Calculated properties

With GAM, we obtain for monoclinic K3BrCl2F6 (C2/m) a calculated band gap of 3.0 eV.

With HSE06, we obtain for rhombohedral ZrTe2 (R-3m) a calculated band gap of 0.0 eV.

With r2SCAN+D3(BJ)-ATM, we obtain for orthorhombic VNa3S2Se2 (Cmm2) a calculated band gap of 2.0 eV.

With HSE06+D3(BJ), we obtain for monoclinic AsSeBr (P21/m) a calculated band gap of 1.5 eV.

Calculations on orthorhombic Zr3Mg (Pmm2) with LDA (VWN) yield a calculated band gap of 0.0 eV.

Calculations on rutile HfO2 (under biaxial strain of +2% in the (001) plane, other dimensions fixed) with TM yield a calculated band gap of 3.9 eV. Experimentally, unstrained HfO2 (P21/c) has a band gap of 5.9 eV.

With r²SCAN, we obtain for orthorhombic ZnLa2Si (Amm2) a calculated band gap of 0.0 eV.

Calculations on tetragonal GeO2 (I-4m2) with r2SCAN+D3(BJ) yield a calculated band gap of 4.5 eV. Experiment gives GeO2 (rutile, P42/mnm) a band gap of 4.68 eV.

Calculations on tetragonal CaGeN (P4/nmm) (uniaxial [001] strain of +1%) with HISS yield a calculated band gap of 0.0 eV.

With HSE06, we obtain for trigonal Ga3InN2As2 (P3m1) a calculated band gap of 0.0 eV.

With r2SCAN+SOC, we obtain for Ti3NiPd2Ge3 (Amm2) a calculated band gap of 0.0 eV.

Calculations on monoclinic SnZrHfS6 (Cm) (under biaxial strain of +2% in the (001) plane, other dimensions fixed) with HSE06+D3(BJ) yield a calculated band gap of 1.2 eV.